Formula	Symmetry	Case	experimental value	Method	Remark	Result
tetragonal ordered Ba₀.₅Sr₀.₅(110) surface	No. 141	film thickness 10.1 Å	-	DFT-r2SCAN	-	nearest-neighbor distance averaged over all atoms 4.170 Å; z_max − z_min of the slab's atomic positions 6.904 Å; shortest interatomic contact 4.134 Å
MgPt5Pd2	C2/m	In substituting for Pd, 1 in 8	-	DFT-r2SCAN	-	lattice constant a 5.547 Å; lattice parameter b 5.547 Å; unit-cell edge length c 8.395 Å; doped-site bond distance d_avg, averaged over the 12 nearest neighbours 2.816 Å; relative variation of the volume per atom 0.915 %
tetragonal Fe2B	I4/mcm	-	a = 5.11 Å	DFT-r2SCAN	-	lattice constant a 5.091 Å; unit-cell edge length c 4.234 Å
Zn3SSeTe	Imm2	(100) surface, 4.0 Å film	-	HSEsol	-	calculated energy gap 2.79 eV
cubic Zr₄CuSe₄S₄(001) surface	No. 216	film thickness 10.4 Å	-	DFT-HSE06	doubtful: it includes the strain energy of another functional's geometry	surface energy σ 0.43 J m⁻²
trigonal Ti₂Co₄Al₃	No. 164	neutral v_Ti, 36-atom supercell	-	DFT-r2SCAN	-	average DOS within approximately ±0.4 eV of the Fermi level 0.358 states/eV per atom; spin polarization P close to the Fermi level 43.23 %; total spin magnetic moment of the cell 15.81 μB; maximum local spin moment 1.361 μB
tetragonal Ru₃RhAl₄	No. 123	-	-	MACE-MPA-0 (machine-learned potential)	without LO-TO splitting	ω_max(Γ) 342 cm^-1
orthorhombic Pd₂Au₃In	No. 70	neutral v_In, 36-atom supercell	-	DFT-r2SCAN	-	average DOS within approximately ±0.4 eV of the Fermi level 0.325 states/eV per atom